Calculated properties

| Compound | Symmetry | System | Functional | Volume [Å³ per atom] | lab value |
|---|---|---|---|---|---|
| orthorhombic Li₂AgAs (lithium silver arsenide) | No. 63 | - | DFT-PBE | 18.0 | - |
| MoVN2 | P4/mmm | - | SevenNet-0 (machine-learned potential) | 9.5 | - |
| gallium monoarsenide (GaAs) | - | - | PBE+D3 | 23.2 | volume = 22.59 Å³/atom (diffraction) |
| rhombohedral GaAl₃O₆ (gallium aluminum oxide) | No. 148 | R3̄-ordered, unlike-pair fraction 12% | DFT-PBE | 9.1 | - |
| rhombohedral CoNiO₂ (cobalt nickel oxide) | No. 166 | under biaxial strain of -1.2% in the (0001) plane | DFT-PBEsol | 8.7 | - |
| cubic Cd₃ZnSe₄ (cadmium zinc selenide) | No. 215 | - | Stillinger-Weber (force field) | 26.4 | - |
| Na6SbBi | P-6m2 | - | PET-MAD-S 1.6 (machine-learned potential) | 29.9 | - |
| tetragonal SrZn₂Ge₂ (strontium zinc germanide) | No. 139 | under an applied pressure of 1 GPa | MACE-MPA-0 (machine-learned potential) | 20.5 | - |